GGA-PBEsol predicts that Y3ZnCd2In6 (space group C2/m) has a cell volume per atom of 22.7 Å³ per atom.
PET-MAD-S 1.6 (machine-learned potential) predicts that HfInZn (space group P4/nmm) has a ΔH_f of -0.06 eV atom⁻¹.
PET-OMAD-S+D3(BJ) (machine-learned potential) predicts that Si2STe2Se (space group Cm) has a cell volume per atom of 26.6 Å³ per atom.
PET-MAD-S 1.6 (machine-learned potential) predicts that La2ZnIn (space group Pmm2) has a ΔH_f of -0.47 eV atom⁻¹.
Measurements on InAs (P63mc) find a highest zone-centre phonon of 217.2 cm⁻¹ (nanostructure, 78 K, Raman scattering). GGA-PBEsol predicts that wurtzite InAs (space group P63mc) ((0001) plane strained biaxially by -4.5%) (remark: without LO-TO splitting) has a highest phonon wavenumber at q = 0 (without LO–TO splitting) of 228 1/cm.
PET-OMAD-S (machine-learned potential) predicts that ZrVSn (space group P4/nmm) has an elastic stiffness c11 of 109.3 GPa, an elastic stiffness c12 of 168.9 GPa, an elastic stiffness c13 of 98.64 GPa, an elastic stiffness c33 of 205.4 GPa and an elastic stiffness c44 of 54.71 GPa.
HSE06+D3(BJ) predicts that W2Mo2S7Se (space group P3m1) ((0001) plane strained biaxially by +1.5%) has a calculated band gap of 0.82 eV.
r²SCAN predicts that V2IrC (space group R3m) (+0.5% uniaxial strain parallel to [11-20]) has an a-axis length of 2.836 Å, a lattice parameter c of 19.60 Å, a theoretical density of 11.14 g/cc, a mean nearest-neighbour distance of 2.159 Å, a shortest Ir–neighbor distance in the first coordination shell of 2.663 Å and a maximum distance from Ir to its first-shell neighbors of 2.849 Å.
GGA-PBEsol predicts that FeNi3B2 (space group Fmm2) (remark: not the ground state) has an isotropic aggregate V_P of 7.172 km s⁻¹, a polycrystalline transverse sound velocity of 3.757 km s⁻¹ and a Debye temperature from elastic wave velocities of 612.2 K.
r²SCAN gives AuCuGa2Te4 (space group I-42m) a theoretical density of 6.585 g/cc, a mean nearest-neighbour distance of 2.604 Å, an a-axis length of 6.109 Å, a lattice parameter c of 12.30 Å and a ⟨d_NN⟩ (Ga site, 4-fold coordination) of 2.671 Å.
r²SCAN predicts that PbBi2HfO6 (space group R3) has an electron band mass of 0.85 mₑ.
DSH predicts that Cs2AcLaSe4 (space group P2/m) has a calculated minimum direct band gap of 3.826 eV.
GGA-PBEsol predicts that Cu4Hg2SiGeS8 (space group Pm) (-0.5% uniaxial strain parallel to [100]) has a cell volume per atom of 19.1 Å³ per atom.
r²SCAN predicts that TiNbRu4Rh2Al4 (space group C2/m) has a calculated band gap of 0.00 eV.
r²SCAN+D3(BJ)-ATM gives RbIrS2 (space group R-3m) (on the lattice of KIrS2) a calculated band gap of 1.55 eV.
rVV10 gives PtClBr3 (space group Cc) a cell volume per atom of 26.9 Å³ per atom.
SevenNet-l3i5+D3(BJ) (machine-learned potential) gives stannite Cu2CdSiTe4 ((110) plane strained biaxially by +1%) a frequency of the lowest Γ-point optical mode (negative values denote imaginary frequencies) of 41.05 1/cm.
GGA-PBEsol gives ordered Sn0.25Si0.75 (space group Cmcm) a room-temperature resistivity of 85.4 μΩ·cm.
SCAN gives ZrNbMoPd (space group F-43m) a cell volume per atom of 17.3 Å³ per atom.
GGA-PBEsol predicts that SnCd4Se5 (space group I-4) ((001) plane strained biaxially by +2%) has a static relative permittivity of 12.8.
As measured, unstrained ZnS (β, F-43m) has a band gap of 3.6 eV (0 K). GGA-PBEsol gives 15R-ZnS ((0001) plane strained biaxially by -0.8%) a calculated minimum direct band gap of 2.148 eV.
r²SCAN predicts that AgInI4 (space group I-4) (P = 3 GPa) has an a-axis length of 6.044 Å, a lattice parameter c of 11.70 Å, a theoretical density of 5.675 g/cc and a mean nearest-neighbour distance of 2.732 Å.
GGA-PBEsol predicts that B3AlP3As (space group Amm2) (P = 4.5 GPa) has a calculated band gap of 0.00 eV.
HSE03 predicts that Rh2CdIn (space group P4/mmm) has a DOS within ~0.2 eV of E_F of 0.313 states/eV per atom and a mean Fermi velocity ⟨v_F⟩ of 6.559 10⁵ m/s.
r²SCAN gives Cs2Ge2BrCl5 (space group Cm) an electron band mass of 0.87 mₑ.
GGA-PBEsol predicts that SrMgAgSn2 (space group I-4m2) (-3% uniaxial strain parallel to [001]) has a frequency of the lowest Γ-point optical mode (negative values denote imaginary frequencies) of 28.63 1/cm.
HSE predicts that Sn7Ge3PbSi (space group P3m1) (at 3 GPa) has a DOS within ~0.4 eV of E_F of 0.038 states/eV per atom.
vdW-DF-C09 gives Cd3HgZn2Te6 (space group P3m1) (P = 1 GPa) a calculated minimum direct band gap of 0.400 eV.
GGA-PBEsol predicts that TiTaNbAl9 (space group Fmm2) has a bulk elastic modulus of 128 GPa.
optPBE-vdW predicts that Ba2ScBiO6 (space group R-3) has an electron band mass of 0.55 mₑ.
HSE predicts that HgTlAs3O6 (space group R3) has a ΔH_f of -0.97 eV atom⁻¹.
GGA-PBEsol gives Ba2AuO2Cl (space group R-3m) a ΔH_f of -2.12 eV atom⁻¹.